Computed values

HSE06 predicts that an Al dopant on a Ti site in tetragonal TiPdO4 (space group I41md, no. 109) (remark: further charges may be stable) has a (−/0) level relative to the valence band maximum of 0.38 eV and a (−/0) level's depth below the conduction band minimum of 1.78 eV.
r2SCAN+rVV10 with HSE06 band edges gives a P dopant on a S site in monoclinic TiS3 (space group P21/m, no. 11) (site 2e at 0.03 0.25 0.82) a 300 K emission peak width (FWHM) for capture of a CBM electron by the 0 charge state of 0.28 eV.
r²SCAN predicts that the (100) surface of L12 ScAl3 (space group Pm-3m) (ending in 2 Al over ScAl) has a work function φ of 4.41 eV.
r2SCAN with HSE06 band edges gives interstitial H in BaY2Si2O7F2 (space group P-1) (in the growth that favours it most) an E_form at the VBM (q = +1) of -1.95 eV and an E_form at the VBM (q = -1) of 6.35 eV.
r²SCAN predicts that the (02-27) facet of rhombohedral Sc4Ba3O9 (space group R-3m, no. 166) (terminated by Ba (out of Sc4Ba3O9) over Ba2Sc4O9 (out of Sc4Ba3O9) and Sc4Ba3O9) has a calculated E_g,surf of 2.64 eV.
HSE06 predicts that a vacancy on the Y sublattice in orthorhombic Y4N2S3 (space group Pnnm, no. 58) (site 4g at 0.28 0.16 0) has a (−/+) level relative to the valence band maximum of 1.46 eV, a (−/+) level's depth below the conduction band minimum of 0.66 eV, a (3−/−) level relative to the valence band maximum of 1.78 eV and a (3−/−) level's depth below the conduction band minimum of 0.34 eV.
r²SCAN predicts that the (110) facet of orthorhombic CrInZnS4 (space group Imma, no. 74) (terminated by half a plane of Zn over S, from the bulk band edges) has a VBM depth below vacuum of 6.14 eV.
r²SCAN predicts that the (10-10) facet of zeta-Sn3Cu10 (space group P63/m, no. 176) (terminated by Cu2Sn over 2 Cu and, on the other side, terminated by Sn over Cu5Sn) has an average surface energy of 1.04 J/m^2 and a directionally averaged mean tensile surface stress f of 2.3 N/m.
r2SCAN+rVV10 predicts that Ag2In2Se3S (space group C2) has an average volume per atom of 26.4 A^3/atom.
HSE06 gives the (110) facet of tetragonal SnSrO3 (terminated by O over Sn2O2, from the bulk band edges) a VBM depth below vacuum of 6.79 eV. Measurements on SnSrO3 (Pnma) find an ionisation energy of 7.923 eV (film, 11 nm, in situ UPS).
r²SCAN predicts that a neutral vacancy on the Pt sublattice in hexagonal PtMgSm (space group P-62m, no. 189) (site 2d at 1/3 2/3 0.5, Pt-rich) has an energy of formation of 3.08 eV.
r2SCAN+rVV10 predicts that tetragonal PtScBa (space group P4/nmm, no. 129) has a Sc–Pt nearest-neighbor distance of 2.70 Å and a Ba–Pt nearest-neighbor distance of 3.51 Å.
r2SCAN with HSE06 band edges predicts that a Ti antisite on the Ge site in monoclinic TiGe2O6 (space group C2/c, no. 15) (in the growth that favours it most) has an E_form at the VBM (q = +3) of -1.90 eV and an E_form at the VBM (q = 0) of 0.17 eV.
HSE06 gives vacancy-mediated Zn diffusion on the Al sublattice in AlN (-4 charge state) (remark: The guest and the vacancy have formal charges of one sign, so they may repel, and be kept together only by the definition; this method missed its lab check) an activation energy for migration in the (0 0 1) plane of 2.40 eV.
r²SCAN predicts that a dilute Ga solute in NiSi (space group Pmmn) (remark: it replaces Si) has a solution energy at the solubility limit of 0.24 eV and a volume change ΔV of 2.2 Å³ per solute atom.
r2SCAN with HSE06 band edges gives a vacancy on the S sublattice in tetragonal PtS (in the growth that favours it most) (remark: further charges may be stable) an E_form at the VBM (q = 0) of 2.75 eV.
r²SCAN gives the (001) facet of orthorhombic Ga2ZnO4 (space group Imma, no. 74) (terminated by half a plane of Ga2O4 over Ga, from the bulk band edges) an electron affinity χ of 6.40 eV.
r²SCAN predicts that the (111) facet of triclinic ordered Hf0.5Zr0.5O2 (space group P-1, no. 2) (terminated by O over O and O, from the bulk band edges) has an electron affinity χ of 2.87 eV.
r²SCAN predicts that the (02-21) facet of rhombohedral Al13Fe3 (space group R3c, no. 161) (terminated by Al over FeAl2, Al and Fe and, on the other side, terminated by Fe over Al) has an average surface energy of 1.51 J/m^2 and a directionally averaged mean tensile surface stress f of 2.1 N/m.
r2SCAN+rVV10 predicts that the (100) facet of monoclinic PdSiSe3 (space group C2/m, no. 12) (terminated by Se over Se and Pd) has a mean in-plane tensile surface stress of 0.0 N/m.
r2SCAN+rVV10 gives the (0001) facet of rhombohedral ordered Hg0.5Cd0.5Te0.5S0.5 (space group R3m, no. 160) (terminated by Cd over S) a work function φ of 3.20 eV.
HSE06 predicts that the O–Mg complex (O_C–Mg_C) in cubic diamond (C) has a total magnetic moment in charge state +2 of 2 μ_B, a total magnetic moment in charge state -1 of 1 μ_B and a total magnetic moment in charge state -2 of 0 μ_B.
HSE06 gives the O–B complex (O_As–B_Ga) in GaAs (remark: B_Ga–O_As(-3) has rearranged away from the named sites; the host may rearrange around O_As(-1)) an E_bind for n-type limit, E_F = E_c (positive = bound) of 1.08 eV.
RPA+ on HSE06's orbitals gives interstitial Mo (Mo_i) diffusion in CdTe (+1 charge state, unpaired electrons: 5) (remark: this method missed its lab check) a barrier to long-range migration in 3D of 0.25 eV.